Calculated properties

Q: What does HSE06 give for beta-strontium cyanamide?
A: The atomic volume is 17.2 Å^3/atom.
Measurements on it find a volume of 17.12 Å³/atom (293 K, diffraction).

Q: What does B1WC give for triclinic Zn2Sn2P2BiSb (space group #1)?
A: The atomic volume is 26.4 Å^3/atom.

Q: What does PBEsol give for orthorhombic Ba4Ag3Al (space group #25)?
A: The atomic volume is 34.6 Å^3/atom.

Task: estimate the BEEF-vdW result for orthorhombic SrAg2TeS (space group #63).
Answer: atomic volume 27.3 Å^3/atom